First-principles data

monoclinic Cu2CdGeSeS3 [Cm, no. 8], neutral Cd vacancy (V_{Cd}), Cd-rich; r2SCAN; formation energy E_f: 1.83 eV
cubic double perovskite Sr2CrReO6; r2SCAN; bulk elastic modulus: 188 GPa [experiment: bulk modulus = 170 GPa (powder, 295 K, energy-dispersive synchrotron XRD in a diamond anvil cell)]